First-principles data

Ta2CuAl (space group #47); LDA (remark: doubtful: it includes the strain energy of another functional's geometry); ΔEf -0.04 eV per atom
RuNiAl3 (space group #107); PBE (remark: doubtful: it includes the strain energy of another functional's geometry); ΔEf -0.60 eV per atom
Ga4Al3InP8 (space group #6); PBEsol; ΔEf -0.43 eV per atom
scandium orthotantalate (ScTaO4) (space group #36); rSCAN (remark: doubtful: it includes the strain energy of another functional's geometry); ΔEf -3.35 eV per atom
rubidium hexafluoronickelate(IV) (Rb2NiF6) (space group #225); PBEsol; ΔEf -2.23 eV per atom
SnGeS2Se2 (space group #6); vdW-DF-C09 (remark: doubtful: it includes the strain energy of another functional's geometry); ΔEf -0.35 eV per atom
ScInGa2O6 (space group #146); LAK (remark: doubtful: the cell isn't fully relaxed); ΔEf -2.53 eV per atom
Al4TeSeO2, sheet; MACE-MPA-0+D3(BJ) (machine-learned potential) (remark: doubtful: it relaxed to a cell whose proportions differ from the given one's by over 8%); ΔEf -1.27 eV per atom
Si2CSn (space group Pmn21); r2SCAN; ΔEf 0.31 eV per atom
Sn2SeSTe2, free-standing 2D crystal; MACE-MPA-0 (machine-learned potential); ΔEf -0.23 eV per atom
HfZrSi2C4 (space group #8); AM05 (remark: doubtful: it includes the strain energy of another functional's geometry); ΔEf -0.04 eV per atom
GaAlAs2 (space group #31); r2SCAN; ΔEf -0.54 eV per atom
magnesium metasilicate (MgSiO3) (space group #12); MACE-MPA-0 (machine-learned potential); ΔEf -2.73 eV per atom; vs measured: MgSiO3 (enstatite, Pbca): formation enthalpy -1545.1 kJ/mol (298 K)
rhombohedral perovskite BiAlO3; LDA (remark: doubtful: it includes the strain energy of another functional's geometry); ΔEf -2.41 eV per atom
LaSnPb2 (space group #123); r2SCAN (remark: doubtful: it includes the strain energy of another functional's geometry); ΔEf -0.56 eV per atom
tetragonal BaO2 (space group I4/mmm); PBEsol; ΔEf -1.94 eV per atom; vs measured: formation enthalpy -629.7 kJ/mol, or -2.175 eV/atom (298 K)
Ca4SiIBr3 (space group #215); PET-OMAD-S (machine-learned potential); ΔEf -1.23 eV per atom
In2Ga3AlAsP5 (space group #1); PET-MAD-S 1.6+D3(BJ) (machine-learned potential); ΔEf -0.47 eV per atom
chromium monosilicide (CrSi) (space group #198); LDA (remark: doubtful: it includes the strain energy of another functional's geometry); ΔEf -0.33 eV per atom; vs measured: formation enthalpy -15 kcal/mol (298 K)
Cs5AgSe2S (space group Cm); r2SCAN (remark: doubtful: it includes the strain energy of another functional's geometry); ΔEf -1.02 eV per atom
Ru3RhCo2Al6 (space group #10); PBEsol; ΔEf -0.71 eV per atom
Co3Pd (space group #44); PBE (remark: doubtful: it includes the strain energy of another functional's geometry); ΔEf 0.09 eV per atom
NaHFCl (space group #160); PBE; ΔEf -1.71 eV per atom
Sn3GeTe3SSe4, free-standing 2D crystal; LDA; ΔEf -0.11 eV per atom
lithium selenate (Li2SeO4) (space group #63); PBE+D3(BJ) (remark: doubtful: it includes the strain energy of another functional's geometry); ΔEf -1.44 eV per atom; vs measured: Li2SeO4 (R-3): formation enthalpy -1127.7 kJ/mol (single crystal, 298.15 K, solution calorimetry)
BaSrZrTiO6 (space group #25); MACE-MPA-0 (machine-learned potential); ΔEf -3.31 eV per atom
CaTiO2Te (space group #156); r2SCAN (remark: doubtful: it includes the strain energy of another functional's geometry); ΔEf -2.48 eV per atom
post-perovskite sodium magnesium trifluoride; PET-MAD-S 1.6 (machine-learned potential); ΔEf -3.51 eV per atom; vs measured: NaMgF3 (Pnma): formation enthalpy -1716 kJ/mol (298 K)
TaSbO5 (space group Cc); PBE; ΔEf -2.07 eV per atom
Ti2InN3 (space group #164); MACE-MPA-0 (machine-learned potential); ΔEf -0.97 eV per atom
SnGeBi2Sb2Te8, sheet; PBEsol (remark: doubtful: it includes the strain energy of another functional's geometry); ΔEf -0.13 eV per atom
GeSc2SeTe3 (space group #44); BLYP (remark: doubtful: it includes the strain energy of another functional's geometry); ΔEf -0.91 eV per atom